compound; space group; case; functional; remark; workfunction [eV]; lab value
4H(a)-Se2Ta; -; two-dimensional (2D) nanosheet, 3 layers; rev-vdW-DF2; doubtful: the cells may differ in a second way, such as a distortion that only some of them made, so their differences needn't come from the stated change; 5.67; Se2Ta (P63/mmc): work function = 5.5 eV (film, 4 layers, in-situ ultraviolet photoemission)
Hf3FeRh2; P4/mmm; (110) surface, 8.8 Å film; HSE06 hybrid DFT; doubtful; 4.09; -
CeClTe; -; slab cut parallel to the (001) plane, about 8 Å thick, with S for the outermost Te; PBEsol+SOC; -; 4.54; -
hafnium niobium tin sulfide HfNbSnS6; P312; two-dimensional (2D) nanosheet, 1 layer; HSE06+D3(BJ); doubtful: the k-mesh, or the interpolation on it, may be too coarse; 5.77; -
Zr-Ni compound Zr2Ni7; C2/m; (001) face, 11.9 Å film; r2SCAN meta-GGA; -; 4.88; -
CaPtAl; -; (10-10) film, about 12 Å thick (on the ordered crystal's own axes), with Sr for the outermost Ca; DFT (PBEsol); -; 2.31; -
Ti2ZrMoTe8; -; neutral Te vacancy (next to 2 Ti and 1 Zr) in a sheet, 24-atom cell; DFT (PBEsol); "not the ground state; doubtful"; 4.66; -
Au-Ag compound Au2Ag3; -; slab cut parallel to the (100) plane, about 10 Å thick, with Cd for the outermost Ag; r2SCAN meta-GGA; -; 4.38; -
Mg3Pt2PdGa3; P-62m; (10-10) surface, 12.0 Å film; r2SCAN+D3(BJ)-ATM; -; 3.99; -
V-Ni compound VNi; P4/mmm; (110) face, 5.3 Å film; r2SCAN meta-GGA; -; 4.42; -
B1 SY (001) surface; -; 10.9 Å film; DFT (PBEsol); -; 2.49; -
Hf-Co-In compound Hf2Co2In; -; slab cut parallel to the (100) plane, about 7 Å thick (on the ordered crystal's own axes); HSEsol; -; 3.64; -